Compound; Space group; Functional; Result; expt.
Ba2Au3Sn4As; P-4m2; r2SCAN+SOC; density of states within about 0.2 eV of the Fermi level 0.396 states/eV per atom; -
LiYbRhSb; F-43m; DFT (PBEsol); "density of states within about 0.2 eV of the Fermi level 2.964 states/eV per atom; mean Fermi velocity 0.754 10⁵ m/s; spin polarisation near the Fermi level -67.48 %; largest spin moment on one atom 0.295 μB"; -
CsK2AsO4; I-42m; DFT (PBEsol); "shear modulus (Hill average) 9.90 GPa; Young's modulus (Hill average) 27.10 GPa; elastic constant C11 70.75 GPa; elastic constant C12 18.00 GPa; elastic constant C13 26.78 GPa"; -
ordered Hg0.25Zn0.75S0.875Se0.125; P3m1; r2SCAN meta-GGA; volume 21 Å³ per atom; -
Na2CuCl3; I4/mmm; DFT (PBEsol); formation energy -1.3 eV per atom; -
Y8Ni; P-62m; DFT (PBEsol); "lattice constant a 8.990 Å; lattice constant c 3.602 Å; density 5.071 g/cm³; mean distance to the nearest neighbour 3.076 Å"; -
SbF3; P63/mmc; AM05; computed band gap 4.1 eV; SbF3 (Ama2): optical gap = 4.3 eV (UV-vis-NIR absorption edge)
Al2O3; C2/m; r2SCAN meta-GGA; electron effective mass 0.39 electron masses; -